Simulation summary

CsTaMoO6 (Imma) by DFT (r2SCAN) => mean atomic volume 15.6 Å³/atom
monoclinic As2K4Se5 (No. 14) by r²SCAN+rVV10 => mean atomic volume 31.8 Å³/atom
orthorhombic Ir4La3Zn4 (No. 71) by DFT (r2SCAN) => mean atomic volume 19.7 Å³/atom
orthorhombic BCoRe (No. 62) by DFT (r2SCAN) => mean atomic volume 9.8 Å³/atom; vs lab value: volume 9.94 Å³/atom (diffraction)
monoclinic O3Rb3SeV (No. 11) by DFT (r2SCAN) => mean atomic volume 24.1 Å³/atom
monoclinic NiPdY3 (No. 12) by DFT (r2SCAN) => mean atomic volume 23.8 Å³/atom
monoclinic O6OsRuYb2 (No. 12) by DFT (r2SCAN) => mean atomic volume 11.7 Å³/atom
orthorhombic CoSnTm (No. 62) by DFT (r2SCAN) => mean atomic volume 20.2 Å³/atom
rhombohedral CdCeNP (No. 166) by DFT (r2SCAN) => mean atomic volume 19.1 Å³/atom
Ag3Mn2Br8 (C2/m) by r²SCAN+U+rVV10 => mean atomic volume 28.2 Å³/atom
monoclinic GeLa6Se5 (No. 12) by r²SCAN+rVV10 => mean atomic volume 28.6 Å³/atom
tetragonal Ga2Hf2Pt (No. 127) by DFT (r2SCAN) => mean atomic volume 17.3 Å³/atom
tetragonal Al2Co2HfIr2Mn (No. 115) by DFT (r2SCAN) => mean atomic volume 13.8 Å³/atom
monoclinic CeNaNiSe3 (No. 11) by r²SCAN+rVV10 => mean atomic volume 25.5 Å³/atom
rhombohedral CaSnO3 (calcium metastannate) (No. 167) by DFT (r2SCAN) => mean atomic volume 12.5 Å³/atom; vs lab value: CaSnO3 (Pm-3m): volume 10.97 Å³/atom (diffraction)
orthorhombic MoNb6Ta (No. 65) by DFT (r2SCAN) => mean atomic volume 17.7 Å³/atom